First-principles data

[DFT (r2SCAN)] Nb2Ta2CN3 in Cm, under uniaxial strain of -3% in the [100] direction, other dimensions fixed: DOS within ~0.2 eV of E_F = 0.298 states/eV per atom, uniaxial normal stress (compression negative) = -20.91 GPa
[AM05] Ni4Fe3Co in P4/mmm, [100]–[001] shear strain: +3%: DOS within ~0.2 eV of E_F = 0.772 states/eV per atom, spin polarization near E_F = -45.81 %, highest spin moment of any atom = 2.479 μB
[AM05] Ta4VWMn2 in P4/mmm: DOS within ~0.2 eV of E_F = 0.634 states/eV per atom
[DFT-LDA] Ag4Co3Sr2 in Fmmm (remark: not the ground state): DOS within ~0.2 eV of E_F = 0.798 states/eV per atom, spin polarization near E_F = -61.30 %, highest spin moment of any atom = 1.385 μB
[rVV10] InV5 in Cmmm: DOS within ~0.2 eV of E_F = 0.835 states/eV per atom
[SOGGA] ZnSn2PbTe4 in P4mm: DOS within ~0.2 eV of E_F = 0.236 states/eV per atom
[DFT (PBEsol)] Mg4Pd3In in P4/mmm, +2.4% uniaxial strain along [001]: DOS within ~0.2 eV of E_F = 0.328 states/eV per atom, uniaxial normal stress (compression negative) = 0.434 GPa
[DFT (PBEsol)] K4Au4SnSi in C2: DOS within ~0.2 eV of E_F = 0.259 states/eV per atom
[r2SCAN+rVV10] Ni3IrTi4 in R-3m, (0001) plane strained biaxially by +1.6%: DOS within ~0.2 eV of E_F = 1.177 states/eV per atom, E_strained − E_unstrained = 5.472 meV per atom, mean in-plane normal stress in the tension-positive convention = 4.055 GPa
[r2SCAN+rVV10] WMoPd4 in P4/mmm, +1.5% shear strain between [001] and [110]: DOS within ~0.2 eV of E_F = 0.719 states/eV per atom
[DFT-LDA] Bi3PtNi in P2_1/m, -1.5% strain applied along the [001] axis: DOS within ~0.2 eV of E_F = 0.536 states/eV per atom
[DFT (r2SCAN)] Al6Cu2CoAg in P3m1: DOS within ~0.2 eV of E_F = 0.185 states/eV per atom
[optPBE-vdW] Ir5Cu in P4/mmm: DOS within ~0.2 eV of E_F = 1.008 states/eV per atom, Hill shear modulus = 157.2 GPa, aggregate Young's modulus Y (VRH) = 397.2 GPa, C11 = 548.9 GPa, C12 = 144.8 GPa, C13 = 193.4 GPa
[DFT-LDA] Pt2SrO6 in P-31m: DOS within ~0.2 eV of E_F = 1.070 states/eV per atom
[LAK] W2TaHfGe2 in P4mm, lattice fixed to that of HfTaV2Ge2: DOS within ~0.2 eV of E_F = 0.492 states/eV per atom
[DFT (r2SCAN)] La2HfO2 in I4/mmm: DOS within ~0.2 eV of E_F = 1.327 states/eV per atom
[DFT (r2SCAN)] MoSrO3 in Imma (remark: doubtful): DOS within ~0.2 eV of E_F = 0.402 states/eV per atom
[DFT (r2SCAN)] CrB-type NbB, -1% strain applied along the [100] axis: DOS within ~0.2 eV of E_F = 0.229 states/eV per atom, average Fermi velocity = 6.232 10⁵ m/s, E_strained − E_unstrained = 1.546 meV per atom, uniaxial normal stress (compression negative) = -4.434 GPa
[DFT (r2SCAN)] YPt2Ge2 in P4/nmm, at 9 GPa: DOS within ~0.2 eV of E_F = 0.502 states/eV per atom
[DFT (PBEsol)] Mn2Fe3Ni5 in P4/mmm: DOS within ~0.2 eV of E_F = 1.077 states/eV per atom, spin polarization near E_F = 28.29 %, Hill shear modulus = 112.0 GPa, aggregate Young's modulus Y (VRH) = 284.0 GPa, C11 = 392.2 GPa, C12 = 38.37 GPa
[hybrid DFT (HSE06)] Ta5In3 in Cmmm: DOS within ~0.2 eV of E_F = 0.422 states/eV per atom
[DFT (r2SCAN)] Cu2Ag in Cmcm: DOS within ~0.2 eV of E_F = 0.291 states/eV per atom
[HISS] In2Cu2PtCoZr2 in P-4m2: DOS within ~0.2 eV of E_F = 0.167 states/eV per atom, spin polarization near E_F = -6.67 %, highest spin moment of any atom = 1.957 μB
[LDA (VWN)] Ta4HfC3N in Cm, +1% strain applied along the [100] axis: DOS within ~0.2 eV of E_F = 0.438 states/eV per atom
[DFT (r2SCAN)] Ga5N4P in R3m: DOS within ~0.2 eV of E_F = 0.045 states/eV per atom
[rev-vdW-DF2] In2Ga2Se3Te3 in P2/m: DOS within ~0.2 eV of E_F = 0.477 states/eV per atom
[optB86b-vdW] Ta3C in Cmcm, lattice fixed to that of V3C: DOS within ~0.2 eV of E_F = 0.404 states/eV per atom
[DFT-LDA] Al3Ru2 in I4/mmm, (001) plane strained biaxially by -0.5%: DOS within ~0.2 eV of E_F = 0.274 states/eV per atom
[DFT (PBEsol)] GaNiTa in P-62m, (0001) plane strained biaxially by +1%: DOS within ~0.2 eV of E_F = 0.499 states/eV per atom, E_strained − E_unstrained = 1.847 meV per atom, mean in-plane normal stress in the tension-positive convention = 2.100 GPa
[r2SCAN+rVV10] CrMn2Te6 in C2/m: DOS within ~0.2 eV of E_F = 0.357 states/eV per atom, spin polarization near E_F = 44.84 %, highest spin moment of any atom = 3.613 μB
[PBEsol+SOC] ZnNi2Pd in P4/mmm, lattice fixed to that of PdNi2Al: DOS within ~0.2 eV of E_F = 1.008 states/eV per atom, highest spin moment of any atom = 0.482 μB, largest magnitude of the atomic orbital moment μ_L = 0.034 μB
[DFT-LDA] AlB2-type CrB2 in P6/mmm, +3% biaxial strain in the (0001) plane, other dimensions held: DOS within ~0.2 eV of E_F = 0.887 states/eV per atom, average Fermi velocity = 2.694 10⁵ m/s, spin polarization near E_F = 31.32 %, highest spin moment of any atom = 0.241 μB, E_MCA (positive: easy axis, negative: easy plane) = 0.007 meV per atom, MAE density (easy axis if positive) = 0.139 MJ/m³; vs experiment: CrB2 (P6/mmm): ordered moment = 0.5 μB (for Cr, in a cycloidal order, by neutron scattering, on a very thin sample)